DFT results

According to r2SCAN meta-GGA, SrCaY2Sc4Ga2Si2S4 [P21/m] has a bulk modulus B of 82 GPa.
At the r2SCAN+rVV10 level, orthorhombic AlZn$_{4}$LiSi$_{6}$S$_{6}$ [Cmc2$_{1}$] shows a bulk modulus B of 73 GPa.
According to r2SCAN+rVV10, the (110) surface of LiBr [F-43m] has a surface energy γ of 0.29 J/m2.
At the r2SCAN+rVV10 level, cubic ordered Hg$_{0.5}$Cd$_{0.5}$In$_{2}$Se$_{4}$ [F$\bar{4}$3m] shows a mass per unit volume of 6.30 g/cm³, a formation energy ΔE$_{cp}$ relative to the most competing phases of 5 meV per atom and a crystal binding energy relative to isolated atoms of 3.09 eV atom⁻¹.
According to r2SCAN meta-GGA, trigonal TiLi$_{2}$N$_{2}$ [P$\bar{3}$m1] has a bulk modulus B of 136 GPa.
When OsS2 (Pa-3) is measured, the volume is 14.79 Å³/atom (diffraction). At the r2SCAN meta-GGA level, pyrite-type OsS$_{2}$ shows an atomic volume of 14.9 Å³ per atom.
At the r2SCAN meta-GGA level, trigonal Ti$_{6}$O(2$\bar{1}$$\bar{1}$2) [P$\bar{3}$1c] shows a surface energy γ of 2.29 J/m2.
At the r2SCAN meta-GGA level, cubic Sn$_{6}$InBiTe$_{8}$ [Fm$\bar{3}$m] shows a ΔE$_{f}$ of -0.27 eV atom⁻¹.